Simulation summary

rev-vdW-DF2 run on GaAl3P2Sb2 (P-4m2), +2% uniaxial strain along [001] finished: calculated smallest direct gap = 0.742 eV
PBEsol run on rhombohedral ordered Mg0.875Cd0.125O (R-3m) finished: calculated smallest direct gap = 2.526 eV
PBEsol run on orthorhombic aluminum titanate (Cmcm), constrained to the Sc2TiO5 lattice finished: calculated smallest direct gap = 2.841 eV
vdW-DF3-opt1 run on triclinic Pt2Se2ClF3 (P1) finished: calculated smallest direct gap = 1.471 eV
SCAN run on rhombohedral In2Al2P3As (R3m), +1% axial strain in the [0001] direction finished: calculated smallest direct gap = 1.270 eV
PBEsol run on rhombohedral barium bismuth niobium oxide Ba2BiNbO6 (R-3), ε_biax = -2% in the (0001) plane finished: calculated smallest direct gap = 2.044 eV; vs experiment: Ba2BiNbO6 (double perovskite, R-3): smallest direct gap = 3.24 eV (film, UV-vis transmission and reflection)
GW (G₀W₀@HSE06) run on tetragonal scandium indium nitride Sc2InN3 (I4/mmm), ε_biax = +2.25% in the (001) plane finished: calculated smallest direct gap = 1.725 eV
GW (G₀W₀@r²SCAN) run on Al5P2AsBi2 (I-4m2), on the lattice of Al5P2AsSb2 finished: calculated smallest direct gap = 1.062 eV
RS-DDH run on β-tellurium trioxide, +3% axial strain in the [0001] direction finished: calculated smallest direct gap = 2.964 eV
r²SCAN0 run on orthorhombic Sr2SnBi2 intermetallic (Cmc21) finished: calculated smallest direct gap = 1.082 eV
DD-RSH-CAM run on orthorhombic strontium magnesium titanium oxide SrMg2Ti2O7 (Imm2) finished: calculated smallest direct gap = 6.063 eV
HISS run on orthorhombic rubidium lead antimonide Rb2PbSb2 (Ibam) finished: calculated smallest direct gap = 1.078 eV, hole mass (harmonic mean over directions) = 0.557 m_e
rVV10 run on beta-gallium oxide finished: calculated smallest direct gap = 1.735 eV; vs experiment: smallest direct gap = 4.9 eV (β, ARPES)
r2SCAN run on orthorhombic cesium lithium tantalum oxide CsLiTa2O6 (Pmm2) finished: calculated smallest direct gap = 2.881 eV
SCAN+rVV10 run on rhombohedral ordered Cd0.5Mg0.5S (R3m) finished: calculated smallest direct gap = 2.187 eV
HSE06 run on AgAlS2 (P3m1), -1% biaxial strain in the (10-10) plane finished: calculated smallest direct gap = 3.042 eV, energy relative to the unstrained cell = 1.963 meV/atom, mean in-plane stress, positive in tension = -1.719 GPa; vs experiment: unstrained AgAlS2 (I-42d): band gap = 3.13 eV (single crystal, room-temperature gap)
r²SCAN+rVV10+SOC run on monoclinic RbKCaSnO4 (P2/m) finished: calculated smallest direct gap = 2.821 eV
revTPSS run on orthorhombic yttrium gallium aluminum nitride YGaAl3N5 (Imm2) finished: calculated smallest direct gap = 2.088 eV
HSE06 run on RbIF6 (R-3), on the lattice of CsIF6 finished: calculated smallest direct gap = 5.137 eV
HISS+SOC run on trigonal InAl3SbAs3 (P3m1) finished: calculated smallest direct gap = 1.220 eV
RS-DDH+SOC run on trigonal Hf3Pt2SSe9 (P3m1), +1% axial strain in the [1-100] direction finished: calculated smallest direct gap = 1.346 eV
HSE06 run on rhombohedral Al2Ga3P4Sb (R3m) finished: calculated smallest direct gap = 0.661 eV, hole mass (harmonic mean over directions) = 0.220 m_e
CAM-B3LYP run on orthorhombic lanthanum tantalate (Cmc21), +2% axial strain in the [010] direction finished: calculated smallest direct gap = 8.242 eV
HSE06 run on monoclinic tin hafnium oxide SnHfO3 (P21/m) finished: calculated smallest direct gap = 2.793 eV
DD-RSH-CAM run on monoclinic yttrium aluminum iodide YAlI4 (C2/m), constrained to the YGaI4 lattice finished: calculated smallest direct gap = 1.587 eV
HSE03 run on hexagonal potassium niobium sulfide KNbS2 (P-6m2) finished: calculated smallest direct gap = 1.467 eV
DD-RSH-CAM run on cubic lithium lutetium carbide LiLuC (F-43m), constrained to the LiScC lattice finished: calculated smallest direct gap = 1.301 eV
HSE06 run on orthorhombic Ga3B2As4Sb (Imm2) (remark: doubtful) finished: calculated smallest direct gap = 0.295 eV
HSE06 run on rhombohedral K2CdGeCl6 (R3) finished: calculated smallest direct gap = 3.774 eV
PBE0+SOC run on rhombohedral Ga2Al5P4Sb3 (R3m), ε_biax = +1.5% in the (11-20) plane finished: calculated smallest direct gap = 0.880 eV, energy relative to the unstrained cell = 5.142 meV/atom, mean in-plane stress, positive in tension = 2.265 GPa
r²SCANh run on trigonal potassium sodium copper selenide KNaCu2Se2 (P-3m1) finished: calculated smallest direct gap = 1.189 eV
ωB97X run on orthorhombic calcium selenide CaSe3 (Aea2) finished: calculated smallest direct gap = 5.564 eV